Simulation summary

crystal & symmetry & system & functional & remark & result & experiment \\
\hline
tetragonal Pd$_2$CaP$_2$ & I4/mmm & - & r2SCAN & - & electronic DOS in a window of about ±0.2 eV centered on the Fermi energy 0.354 states/eV per atom & - \\
Ta3V3B8 & Cm & -3.6% biaxial strain in the (001) plane, other dimensions held & MACE-MPA-0 (machine-learned potential) & - & elastic strain energy 68.95 meV atom⁻¹; ⟨σ$_∥$⟩ (tension positive) -34.86 GPa & - \\
trigonal Nb$_2$InAsS$_4$ & P$\bar{3}$m1 & - & PET-OMat-S (machine-learned potential) & - & elastic constant C$_{44}$ 9.61 GPa; ν (Hill average) 0.345; longitudinal wave speed c$_L$ in a polycrystal 4.479 km/s; aggregate shear-wave velocity V$_S$ 2.178 km/s; elastic Debye temperature θ$_D$ 266.4 K & - \\
tetragonal Al$_2$YLuO$_6$ & P4/mmm & at 6 GPa & LAK & - & calculated E$_g$ (direct) 4.327 eV & - \\
rhombohedral SnSc$_2$BaO$_6$ & R32 & at 16 GPa & PBEsol & - & cell volume per atom 12.0 A^3/atom & - \\
Fe & Fm-3m & - & SCAN & doubtful & cell volume per atom 11.9 A^3/atom & volume 11.58 Å³/atom (diffraction) \\
In$_2$GaAlSb$_4$ & P$\bar{4}$m2 & - & SevenNet-l3i5 (machine-learned potential) & - & formation energy from the elements -0.13 eV/atom & - \\
orthorhombic Ge$_5$Si & Imm2 & -0.5% biaxial strain in the (001) plane & GFN1-xTB (tight binding) & without LO-TO splitting & maximum zone-center phonon frequency (no LO-TO splitting) 315 cm⁻¹ & - \\